Computed values

According to rev-vdW-DF2, Sn2Zn2TeSSe2 (P3m1) (at 2 GPa) has a calculated band gap of 0.00 eV.
According to HLE17, rhombohedral FeCuAs2O6 (R3, #146) (remark: doubtful) has a calculated band gap of 0.00 eV.
At the DFT (PBEsol) level, triclinic Zn3SnHg2S6 (P1, #1) (-1.2% uniaxial deformation along [100]) shows a calculated band gap of 0.54 eV.
Experimentally, unstrained Cd2ZnSe3 (alloy, P63mc) has a band gap of 1.99 eV (295 K, photoluminescence). At the HSE06 hybrid DFT level, trigonal Cd2ZnSe3 (P3m1, #156) (lattice parameters set to Cd2ZnS3 values) shows a calculated band gap of 1.94 eV.
At the HSE06 hybrid DFT level, monoclinic InB5P3As3 (Cm, #8) shows a calculated band gap of 0.00 eV.
Measurements on unstrained BiO2 (monoclinic, C2/c) find an optical gap of 2.0 eV (powder, UV-Vis diffuse reflectance). According to evGW0@r2SCAN, BiO2 (C2/c) (+3% biaxial strain in the (001) plane) has a calculated band gap of 2.22 eV.
Experiment gives ZnTe (zincblende, F-43m) at ambient pressure a band gap of 2.28 eV (300 K). At the HSE06 hybrid DFT level, hexagonal ZnTe (zinc telluride) (P6422, #181) (pressurized to 8 GPa) shows a calculated band gap of 1.57 eV.
According to HSE06 hybrid DFT, CeSc2In3 (P4/mmm) has a calculated band gap of 0.00 eV.